Relaxed structures from a DFT study of vanadium (V, which isn't a vacancy) on Ga's site in Ga2O3 (R-3c)

They can include metastable forms and reference structures, such as a clean host or a free molecule. Learned potentials proposed many of the starting structures, and made any amorphous part.

A periodic cell (Ga31O48V, charge +2), relaxed in r2SCAN with forces of up to 0.23 eV/Å left:
80
Lattice="-4.9855 -8.6352 0 -9.971 0 0 -4.9855 -2.8784 -8.9624" pbc="T T T"
Ga -14.954 -8.637 -8.658
Ga -10.013 -8.605 -8.711
Ga -7.482 -4.37 -8.709
Ga -12.414 -4.296 -8.71
O -9.227 -7.082 -7.852
O -11.487 -5.738 -7.853
O -9.194 -4.451 -7.852
O -9.128 -10.162 -7.792
O -13.93 -10.086 -7.847
O -16.72 -8.795 -7.848
O -11.721 -8.786 -7.838
O -14.211 -7.023 -7.849
O -6.467 -5.759 -7.838
O -14.202 -4.284 -7.789
O -6.573 -2.823 -7.793
O -11.718 -2.723 -7.836
Ga -12.461 -7.174 -7.022
Ga -7.495 -7.206 -7.022
Ga -9.95 -2.892 -7.021
V -4.983 -2.879 -7.014
Ga -17.381 -10.078 -6.379
Ga -12.492 -10.019 -6.382
Ga -14.988 -5.813 -6.381
Ga -9.969 -5.759 -6.424
O -15.666 -10.212 -5.598
O -10.73 -10.236 -5.606
O -13.237 -8.47 -5.599
O -8.248 -8.538 -5.628
O -15.959 -7.233 -5.598
O -10.957 -7.2 -5.612
O -13.233 -5.862 -5.626
O -8.225 -5.896 -5.613
O -10.724 -4.183 -5.613
O -5.711 -4.18 -5.607
O -13.467 -2.861 -5.61
O -8.423 -2.88 -5.628
Ga -9.966 -8.63 -4.777
Ga -12.457 -4.324 -4.776
Ga -7.482 -4.322 -4.776
Ga -14.954 -8.637 -4.744
Ga -12.461 -7.194 -4.184
Ga -7.478 -7.198 -4.183
Ga -9.966 -2.882 -4.184
Ga -4.987 -2.881 -4.124
O -11.472 -8.639 -3.377
O -6.497 -8.64 -3.353
O -14.199 -7.322 -3.352
O -9.203 -7.33 -3.363
O -11.714 -5.633 -3.362
O -6.723 -5.619 -3.376
O -8.989 -4.309 -3.363
O -4.003 -4.329 -3.362
O -11.709 -3.014 -3.376
O -6.731 -3.002 -3.36
O -9.211 -1.31 -3.352
O -4.217 -1.308 -3.361
Ga -9.968 -5.758 -2.554
Ga -5 -5.764 -2.549
Ga -2.476 -1.453 -2.548
Ga -7.474 -1.422 -2.547
Ga -9.939 -8.645 -1.956
Ga -12.48 -4.341 -1.956
Ga -7.488 -4.289 -1.956
Ga -14.955 -8.637 -1.941
O -8.197 -8.769 -1.088
O -13.214 -8.743 -1.104
O -10.678 -7.079 -1.125
O -5.762 -7.077 -1.105
O -13.461 -5.787 -1.088
O -8.472 -5.714 -1.124
O -10.754 -4.487 -1.125
O -5.75 -4.443 -1.137
O -3.247 -2.765 -1.134
O -8.25 -2.719 -1.089
O -10.932 -1.454 -1.103
O -5.953 -1.435 -1.134
Ga -12.393 -7.191 -0.348
Ga -7.514 -7.143 -0.347
Ga -9.999 -2.941 -0.349
Ga -4.984 -2.881 -0.306

A periodic cell (Ga31O48V, atomic moments summing to 1.9 μB), relaxed in r2SCAN with forces of up to 0.12 eV/Å left:
80
Lattice="-4.9855 -8.6352 0 -9.971 0 0 -4.9855 -2.8784 -8.9624" pbc="T T T"
Ga -14.954 -8.637 -8.67
Ga -9.972 -8.629 -8.67
Ga -12.454 -4.32 -8.671
Ga -7.48 -4.326 -8.67
O -8.975 -10.052 -7.863
O -14.182 -4.469 -7.86
O -6.743 -2.752 -7.859
O -13.976 -10.074 -7.844
O -16.686 -8.76 -7.844
O -11.707 -8.764 -7.842
O -14.197 -7.071 -7.844
O -9.212 -7.062 -7.843
O -11.478 -5.76 -7.845
O -6.494 -5.76 -7.843
O -9.215 -4.447 -7.843
O -11.704 -2.747 -7.843
Ga -12.461 -7.196 -7.017
Ga -7.477 -7.197 -7.017
Ga -9.967 -2.88 -7.017
V -4.984 -2.882 -6.982
Ga -17.442 -10.074 -6.432
Ga -12.465 -10.07 -6.43
Ga -14.955 -5.766 -6.431
Ga -9.969 -5.758 -6.429
O -15.707 -10.207 -5.603
O -10.734 -10.191 -5.587
O -13.22 -8.505 -5.601
O -8.234 -8.511 -5.605
O -15.937 -7.201 -5.601
O -10.951 -7.194 -5.6
O -13.218 -5.887 -5.605
O -8.233 -5.891 -5.601
O -10.724 -4.191 -5.602
O -5.746 -4.208 -5.587
O -13.429 -2.878 -5.589
O -8.453 -2.88 -5.605
Ga -14.954 -8.637 -4.777
Ga -9.968 -8.629 -4.774
Ga -12.457 -4.324 -4.774
Ga -7.483 -4.322 -4.773
Ga -12.462 -7.198 -4.186
Ga -7.475 -7.198 -4.185
Ga -9.969 -2.878 -4.186
Ga -4.985 -2.879 -4.165
O -11.48 -8.634 -3.36
O -6.495 -8.637 -3.363
O -14.198 -7.324 -3.362
O -9.211 -7.324 -3.362
O -11.706 -5.628 -3.362
O -6.723 -5.628 -3.359
O -8.99 -4.318 -3.363
O -4.004 -4.32 -3.362
O -11.703 -3.009 -3.36
O -6.722 -3.006 -3.36
O -9.213 -1.309 -3.363
O -4.224 -1.31 -3.361
Ga -9.969 -5.758 -2.537
Ga -4.984 -5.76 -2.535
Ga -7.477 -1.438 -2.535
Ga -2.487 -1.441 -2.535
Ga -14.954 -8.637 -1.945
Ga -9.969 -8.636 -1.947
Ga -12.46 -4.319 -1.947
Ga -7.477 -4.32 -1.947
O -13.214 -8.766 -1.126
O -8.233 -8.768 -1.126
O -10.724 -7.069 -1.123
O -5.743 -7.068 -1.125
O -13.441 -5.756 -1.126
O -8.458 -5.757 -1.123
O -10.724 -4.452 -1.124
O -5.74 -4.448 -1.124
O -8.232 -2.754 -1.127
O -3.249 -2.754 -1.124
O -10.949 -1.444 -1.124
O -5.961 -1.442 -1.123
Ga -12.459 -7.193 -0.302
Ga -7.481 -7.197 -0.301
Ga -9.967 -2.885 -0.301
Ga -4.983 -2.881 -0.297

A periodic cell (Ga31O48V, charge -2, atomic moments summing to 3.6 μB), relaxed in r2SCAN with forces of up to 0.12 eV/Å left:
80
Lattice="-4.9855 -8.6352 0 -9.971 0 0 -4.9855 -2.8784 -8.9624" pbc="T T T"
Ga -14.954 -8.636 -8.672
Ga -9.963 -8.637 -8.662
Ga -12.466 -4.323 -8.661
Ga -7.479 -4.313 -8.662
O -8.919 -10 -7.885
O -14.167 -4.547 -7.883
O -6.821 -2.727 -7.884
O -13.999 -10.066 -7.842
O -11.703 -8.754 -7.846
O -16.668 -8.746 -7.84
O -14.196 -7.094 -7.839
O -9.209 -7.056 -7.843
O -11.476 -5.769 -7.846
O -6.506 -5.762 -7.848
O -9.223 -4.446 -7.843
O -11.699 -2.754 -7.846
Ga -12.464 -7.202 -7.016
Ga -7.471 -7.198 -7.015
Ga -9.971 -2.874 -7.016
V -4.983 -2.88 -6.967
Ga -17.465 -10.079 -6.443
Ga -12.449 -10.092 -6.443
Ga -9.969 -5.759 -6.433
Ga -14.949 -5.741 -6.443
O -15.715 -10.205 -5.603
O -10.76 -10.162 -5.551
O -13.217 -8.516 -5.603
O -8.232 -8.503 -5.599
O -15.928 -7.193 -5.6
O -10.949 -7.188 -5.596
O -13.212 -5.894 -5.599
O -8.237 -5.893 -5.6
O -10.72 -4.196 -5.6
O -8.462 -2.882 -5.596
O -5.759 -4.243 -5.55
O -13.385 -2.87 -5.549
Ga -14.953 -8.637 -4.784
Ga -9.972 -8.628 -4.773
Ga -12.454 -4.321 -4.773
Ga -7.481 -4.326 -4.772
Ga -12.465 -7.198 -4.189
Ga -7.473 -7.201 -4.188
Ga -9.968 -2.875 -4.189
Ga -4.983 -2.879 -4.222
O -6.495 -8.638 -3.365
O -14.198 -7.325 -3.362
O -9.213 -7.32 -3.365
O -11.702 -5.627 -3.365
O -8.991 -4.323 -3.367
O -4.003 -4.313 -3.361
O -6.714 -3.011 -3.358
O -9.213 -1.308 -3.362
O -4.234 -1.312 -3.358
O -11.49 -8.626 -3.346
O -6.726 -5.64 -3.345
O -11.691 -3.005 -3.345
Ga -9.968 -5.758 -2.535
Ga -4.977 -5.754 -2.537
Ga -7.475 -1.448 -2.535
Ga -2.497 -1.437 -2.537
Ga -12.456 -4.308 -1.95
Ga -7.469 -4.331 -1.95
Ga -14.954 -8.637 -1.934
Ga -9.981 -8.637 -1.95
O -13.212 -8.772 -1.127
O -8.25 -8.766 -1.147
O -10.734 -7.066 -1.126
O -5.738 -7.064 -1.129
O -8.454 -5.767 -1.123
O -13.431 -5.742 -1.144
O -10.717 -4.445 -1.126
O -5.734 -4.45 -1.121
O -8.225 -2.769 -1.146
O -3.25 -2.749 -1.121
O -10.955 -1.442 -1.125
O -5.964 -1.443 -1.118
Ga -12.471 -7.187 -0.295
Ga -7.478 -7.212 -0.295
Ga -9.956 -2.877 -0.294
Ga -4.983 -2.88 -0.298

A periodic cell (Ga31O48V, charge -2, atomic moments summing to 1.9 μB), relaxed in r2SCAN with forces of up to 0.15 eV/Å left:
80
Lattice="-4.9855 -8.6352 0 -9.971 0 0 -4.9855 -2.8784 -8.9624" pbc="T T T"
Ga -14.954 -8.637 -8.674
Ga -9.961 -8.64 -8.662
Ga -12.466 -4.323 -8.662
Ga -7.477 -4.311 -8.661
O -8.925 -10.01 -7.887
O -6.505 -5.765 -7.85
O -14.168 -4.533 -7.879
O -6.811 -2.731 -7.875
O -13.996 -10.066 -7.842
O -11.703 -8.753 -7.846
O -16.67 -8.748 -7.841
O -14.196 -7.091 -7.84
O -9.209 -7.059 -7.844
O -11.476 -5.768 -7.847
O -9.221 -4.447 -7.843
O -11.695 -2.753 -7.849
Ga -12.464 -7.199 -7.016
Ga -7.472 -7.198 -7.016
Ga -9.969 -2.876 -7.016
V -4.982 -2.882 -6.966
Ga -17.462 -10.079 -6.442
Ga -12.45 -10.088 -6.439
Ga -9.968 -5.759 -6.433
Ga -14.95 -5.744 -6.44
O -15.713 -10.204 -5.604
O -13.218 -8.514 -5.604
O -8.232 -8.503 -5.6
O -15.929 -7.194 -5.6
O -10.949 -7.187 -5.596
O -13.212 -5.894 -5.6
O -8.237 -5.894 -5.6
O -10.718 -4.195 -5.601
O -5.759 -4.245 -5.551
O -13.39 -2.869 -5.555
O -8.461 -2.881 -5.595
O -10.761 -10.161 -5.55
Ga -14.954 -8.637 -4.783
Ga -9.972 -8.63 -4.774
Ga -12.456 -4.319 -4.777
Ga -7.48 -4.326 -4.774
Ga -12.466 -7.197 -4.188
Ga -7.473 -7.2 -4.188
Ga -9.969 -2.876 -4.188
Ga -4.985 -2.878 -4.221
O -6.494 -8.638 -3.364
O -14.199 -7.325 -3.361
O -9.213 -7.322 -3.364
O -11.704 -5.626 -3.364
O -8.991 -4.322 -3.367
O -4.005 -4.312 -3.362
O -6.714 -3.011 -3.357
O -9.213 -1.308 -3.361
O -4.233 -1.313 -3.358
O -11.49 -8.626 -3.349
O -6.727 -5.639 -3.346
O -11.694 -3.005 -3.349
Ga -9.969 -5.757 -2.536
Ga -4.979 -5.754 -2.537
Ga -7.475 -1.445 -2.537
Ga -2.496 -1.438 -2.537
Ga -12.457 -4.31 -1.951
Ga -14.954 -8.637 -1.932
Ga -9.979 -8.637 -1.949
Ga -7.471 -4.329 -1.949
O -13.209 -8.771 -1.131
O -8.247 -8.767 -1.142
O -10.734 -7.066 -1.125
O -5.74 -7.063 -1.129
O -8.454 -5.766 -1.122
O -13.432 -5.743 -1.141
O -5.735 -4.45 -1.121
O -10.717 -4.445 -1.127
O -8.225 -2.767 -1.142
O -3.25 -2.751 -1.122
O -10.954 -1.444 -1.126
O -5.964 -1.444 -1.118
Ga -12.471 -7.189 -0.294
Ga -7.478 -7.211 -0.292
Ga -9.957 -2.877 -0.293
Ga -4.982 -2.881 -0.298

A periodic cell (Ga31O48V, charge -1, atomic moments summing to 2.7 μB), relaxed in r2SCAN with forces of up to 0.17 eV/Å left:
80
Lattice="-4.9855 -8.6352 0 -9.971 0 0 -4.9855 -2.8784 -8.9624" pbc="T T T"
Ga -14.954 -8.636 -8.672
Ga -9.961 -8.64 -8.662
Ga -12.465 -4.323 -8.662
Ga -7.478 -4.312 -8.662
O -8.922 -10.007 -7.886
O -14.168 -4.535 -7.881
O -6.813 -2.73 -7.876
O -13.996 -10.065 -7.84
O -11.704 -8.752 -7.847
O -16.669 -8.747 -7.84
O -14.196 -7.092 -7.84
O -9.208 -7.058 -7.844
O -11.474 -5.768 -7.846
O -6.505 -5.765 -7.849
O -9.223 -4.448 -7.844
O -11.694 -2.754 -7.849
Ga -12.464 -7.199 -7.016
Ga -7.472 -7.198 -7.015
Ga -9.969 -2.876 -7.015
V -4.982 -2.882 -6.969
Ga -17.463 -10.079 -6.442
Ga -12.45 -10.088 -6.439
Ga -9.968 -5.759 -6.433
Ga -14.95 -5.743 -6.441
O -15.713 -10.204 -5.603
O -13.218 -8.514 -5.602
O -8.231 -8.502 -5.597
O -15.93 -7.196 -5.601
O -10.95 -7.187 -5.597
O -13.212 -5.895 -5.598
O -8.239 -5.895 -5.599
O -10.717 -4.195 -5.6
O -5.76 -4.245 -5.55
O -13.39 -2.87 -5.554
O -8.463 -2.882 -5.596
O -10.762 -10.16 -5.55
Ga -14.954 -8.637 -4.783
Ga -9.973 -8.63 -4.774
Ga -12.456 -4.319 -4.776
Ga -7.48 -4.326 -4.775
Ga -12.465 -7.197 -4.188
Ga -7.473 -7.2 -4.188
Ga -9.968 -2.876 -4.189
Ga -4.985 -2.878 -4.223
O -6.494 -8.637 -3.363
O -14.199 -7.325 -3.362
O -9.214 -7.321 -3.364
O -11.702 -5.626 -3.364
O -8.991 -4.322 -3.365
O -4.004 -4.311 -3.36
O -6.714 -3.011 -3.358
O -9.213 -1.308 -3.362
O -4.232 -1.313 -3.358
O -11.489 -8.624 -3.346
O -6.727 -5.64 -3.345
O -11.692 -3.005 -3.348
Ga -9.969 -5.758 -2.534
Ga -4.978 -5.754 -2.536
Ga -7.475 -1.446 -2.536
Ga -2.496 -1.438 -2.536
Ga -12.457 -4.309 -1.952
Ga -7.47 -4.329 -1.95
Ga -14.954 -8.637 -1.933
Ga -9.98 -8.637 -1.95
O -13.21 -8.771 -1.132
O -8.249 -8.767 -1.145
O -10.733 -7.066 -1.125
O -5.74 -7.063 -1.131
O -8.456 -5.766 -1.124
O -13.432 -5.742 -1.145
O -10.718 -4.445 -1.127
O -5.735 -4.45 -1.121
O -8.225 -2.768 -1.144
O -3.25 -2.75 -1.121
O -10.955 -1.444 -1.129
O -5.964 -1.445 -1.12
Ga -12.471 -7.188 -0.294
Ga -7.478 -7.211 -0.292
Ga -9.956 -2.877 -0.293
Ga -4.983 -2.881 -0.297

A periodic cell (Ga31O48V, charge +1, atomic moments summing to 0.9 μB), relaxed in r2SCAN with forces of up to 0.22 eV/Å left:
80
Lattice="-4.9855 -8.6352 0 -9.971 0 0 -4.9855 -2.8784 -8.9624" pbc="T T T"
Ga -14.949 -8.638 -8.667
Ga -9.987 -8.63 -8.684
Ga -12.42 -4.301 -8.712
Ga -7.477 -4.325 -8.671
O -16.701 -8.766 -7.852
O -11.492 -5.742 -7.85
O -11.71 -2.735 -7.85
O -13.963 -10.079 -7.846
O -9.037 -10.091 -7.816
O -11.715 -8.762 -7.842
O -9.224 -7.07 -7.848
O -14.211 -7.028 -7.847
O -6.473 -5.752 -7.837
O -9.208 -4.448 -7.846
O -14.205 -4.323 -7.827
O -6.673 -2.752 -7.845
Ga -12.464 -7.184 -7.023
Ga -7.492 -7.195 -7.021
Ga -9.966 -2.884 -7.019
V -4.95 -2.906 -6.982
Ga -17.422 -10.061 -6.426
Ga -12.476 -10.057 -6.429
Ga -14.988 -5.8 -6.389
Ga -9.975 -5.758 -6.428
O -15.7 -10.21 -5.605
O -10.722 -10.235 -5.612
O -13.228 -8.495 -5.609
O -8.243 -8.516 -5.613
O -15.955 -7.225 -5.597
O -10.958 -7.2 -5.608
O -13.235 -5.868 -5.624
O -8.235 -5.893 -5.608
O -10.731 -4.188 -5.608
O -5.744 -4.194 -5.597
O -13.447 -2.863 -5.609
O -8.447 -2.878 -5.611
Ga -14.954 -8.646 -4.764
Ga -9.968 -8.636 -4.78
Ga -12.46 -4.323 -4.772
Ga -7.496 -4.323 -4.772
Ga -12.463 -7.201 -4.191
Ga -7.48 -7.203 -4.181
Ga -9.973 -2.881 -4.188
Ga -4.992 -2.886 -4.14
O -11.476 -8.644 -3.379
O -6.498 -8.644 -3.356
O -14.198 -7.326 -3.366
O -9.211 -7.331 -3.363
O -11.714 -5.634 -3.367
O -6.728 -5.625 -3.369
O -8.996 -4.314 -3.357
O -4.008 -4.328 -3.364
O -11.711 -3.014 -3.368
O -6.732 -3.008 -3.359
O -9.215 -1.313 -3.357
O -4.222 -1.314 -3.367
Ga -9.971 -5.764 -2.546
Ga -4.997 -5.768 -2.539
Ga -7.478 -1.431 -2.549
Ga -2.485 -1.45 -2.535
Ga -9.955 -8.641 -1.954
Ga -12.474 -4.334 -1.952
Ga -14.956 -8.638 -1.946
Ga -7.485 -4.31 -1.945
O -13.211 -8.753 -1.122
O -8.219 -8.774 -1.112
O -10.707 -7.077 -1.129
O -5.746 -7.07 -1.126
O -13.451 -5.771 -1.11
O -8.463 -5.745 -1.117
O -10.741 -4.475 -1.129
O -5.746 -4.445 -1.131
O -3.24 -2.761 -1.123
O -8.247 -2.733 -1.099
O -10.937 -1.45 -1.109
O -5.955 -1.446 -1.138
Ga -12.431 -7.188 -0.322
Ga -7.482 -7.186 -0.312
Ga -9.995 -2.923 -0.334
Ga -4.977 -2.885 -0.302

A periodic cell (Ga75O114V, charge +2), relaxed in r2SCAN:
190
Lattice="7.4783 10.0743 4.4812 12.4638 -1.4392 -4.4812 -4.9855 11.5135 -4.4812" pbc="T T T"
O 8.239 8.682 -7.79
O 5.893 10.115 -7.79
O 8.306 11.43 -7.791
V 7.48 10.076 -7.014
Ga 7.45 7.146 -6.385
Ga 10.032 11.515 -6.385
Ga 4.957 11.566 -6.385
O 9.204 4.471 -5.613
O 6.484 5.734 -5.592
O 11.471 5.774 -5.606
O 4.244 7.071 -5.61
O 9.198 7.098 -5.625
O 1.758 8.769 -5.606
O 6.754 8.777 -5.607
O 11.699 8.776 -5.61
O 4.042 10.075 -5.625
O 8.967 10.096 -5.607
O 1.763 11.384 -5.613
O 6.718 11.353 -5.607
O 11.737 11.384 -5.592
O 4.217 13.108 -5.592
O 9.198 13.053 -5.625
O 6.495 14.38 -5.61
O 11.471 14.372 -5.613
O 9.208 15.683 -5.607
Ga 7.478 4.304 -4.766
Ga 12.456 4.336 -4.784
Ga 0.02 8.635 -4.784
Ga 4.982 8.636 -4.761
Ga 9.975 8.632 -4.761
Ga 2.482 12.963 -4.765
Ga 7.481 12.958 -4.761
Ga 12.479 12.96 -4.765
Ga 9.962 17.255 -4.784
Ga 12.421 1.477 -4.232
Ga 4.979 5.753 -4.178
Ga 9.967 5.755 -4.187
Ga -2.438 10.096 -4.232
Ga 2.494 10.081 -4.187
Ga 12.472 10.071 -4.178
Ga 4.986 14.402 -4.178
Ga 9.977 14.391 -4.187
Ga 12.455 18.655 -4.232
Ga 7.479 10.076 -4.119
O 8.511 -0.021 -3.372
O 10.715 1.279 -3.357
O 8.237 3.002 -3.361
O 13.206 2.991 -3.367
O 5.968 4.32 -3.355
O 10.95 4.313 -3.37
O 3.245 5.632 -3.358
O 8.234 5.628 -3.365
O 13.216 5.619 -3.362
O 0.751 7.336 -3.362
O 5.748 7.331 -3.371
O 10.723 7.325 -3.365
O 3.476 8.642 -3.365
O 8.461 8.632 -3.36
O 13.445 8.631 -3.358
O -1.52 8.659 -3.367
O 5.738 9.948 -3.359
O 10.721 9.949 -3.371
O 0.754 9.951 -3.369
O 3.249 11.646 -3.365
O 8.239 11.648 -3.36
O 13.22 11.644 -3.355
O -1.756 11.672 -3.357
O 5.968 12.947 -3.371
O 0.975 12.957 -3.361
O 10.954 12.954 -3.366
O -1.78 14.231 -3.372
O 3.251 14.263 -3.355
O 8.24 14.26 -3.365
O 13.227 14.268 -3.36
O 5.748 15.964 -3.358
O 10.735 15.963 -3.369
O 15.708 16.017 -3.372
O 8.471 17.272 -3.362
O 13.48 17.276 -3.357
O 10.752 18.577 -3.366
Ga 4.993 2.882 -2.54
Ga 9.968 2.89 -2.533
Ga 14.939 2.873 -2.543
Ga -2.488 7.216 -2.543
Ga 2.49 7.202 -2.535
Ga 7.48 7.189 -2.527
Ga 12.463 7.191 -2.534
Ga 0.013 11.513 -2.533
Ga 4.979 11.519 -2.526
Ga 9.979 11.52 -2.527
Ga 14.952 11.519 -2.54
Ga 2.493 15.826 -2.54
Ga 7.486 15.833 -2.535
Ga 12.457 15.823 -2.533
Ga 9.987 20.137 -2.543
Ga 5.015 -0.007 -1.968
Ga 17.443 12.982 -1.968
Ga -0.021 17.251 -1.968
Ga 2.487 4.32 -1.945
Ga 7.48 4.319 -1.94
Ga 12.454 4.317 -1.947
Ga 0.004 8.646 -1.947
Ga 4.985 8.634 -1.936
Ga 9.976 8.636 -1.937
Ga 14.96 8.63 -1.945
Ga 2.494 12.954 -1.94
Ga 7.477 12.957 -1.937
Ga 12.465 12.954 -1.94
Ga 4.991 17.276 -1.945
Ga 9.979 17.263 -1.947
O 4.267 1.563 -1.133
O 1.496 2.857 -1.094
O 6.498 2.884 -1.118
O -0.764 4.196 -1.132
O 4.217 4.177 -1.113
O 9.218 4.194 -1.119
O 1.729 5.884 -1.121
O 6.72 5.887 -1.121
O 11.708 5.886 -1.119
O 16.693 5.876 -1.132
O 4.001 7.196 -1.121
O 8.991 7.199 -1.116
O 13.984 7.191 -1.121
O 1.737 8.507 -1.119
O 6.723 8.507 -1.119
O 11.713 8.504 -1.121
O 16.722 8.503 -1.094
O 4.232 10.204 -1.116
O 9.216 10.205 -1.119
O 14.219 10.2 -1.113
O 1.517 11.511 -1.119
O 6.499 11.514 -1.119
O 11.486 11.512 -1.12
O 16.458 11.549 -1.132
O 4.231 12.827 -1.12
O 9.214 12.823 -1.116
O 14.198 12.82 -1.118
O 1.743 14.521 -1.118
O 6.724 14.527 -1.121
O 11.703 14.521 -1.119
O 4.002 15.85 -1.112
O 8.992 15.832 -1.119
O 1.713 17.114 -1.133
O 6.725 17.151 -1.121
O 4.22 18.866 -1.094
O 6.51 20.154 -1.132
Ga 2.556 1.45 -0.349
Ga 4.98 5.753 -0.306
Ga 9.972 5.76 -0.292
Ga 2.495 10.074 -0.292
Ga 7.479 10.075 -0.297
Ga 12.473 10.073 -0.306
Ga 17.412 10.123 -0.349
Ga 4.985 14.401 -0.306
Ga 9.971 14.392 -0.292
Ga 2.471 18.653 -0.35
Ga 4.984 2.883 0.296
Ga 2.487 7.194 0.294
Ga 7.479 7.194 0.293
Ga 12.47 7.193 0.294
Ga 4.984 11.517 0.293
Ga 9.975 11.516 0.292
Ga 14.956 11.511 0.296
Ga 2.498 15.833 0.297
Ga 7.48 15.839 0.294
O 5.735 4.444 1.117
O 3.464 5.747 1.113
O 8.46 5.764 1.133
O 5.742 7.06 1.119
O 10.73 7.068 1.126
O 3.249 8.764 1.126
O 8.236 8.767 1.129
O 13.236 8.762 1.114
O 5.968 10.075 1.129
O 10.96 10.079 1.119
O 3.255 11.382 1.134
O 8.235 11.385 1.129
O 13.229 11.381 1.117
O 5.736 13.088 1.119
O 10.723 13.08 1.133
O 3.474 14.402 1.117
O 8.459 14.394 1.126
O 5.739 15.718 1.114
Ga 4.988 8.627 1.922
Ga 9.98 8.643 1.922
Ga 7.47 12.957 1.921
Ga 7.479 10.075 2.526
O 6.519 8.625 3.379
O 9.216 9.969 3.379
O 6.704 11.633 3.379
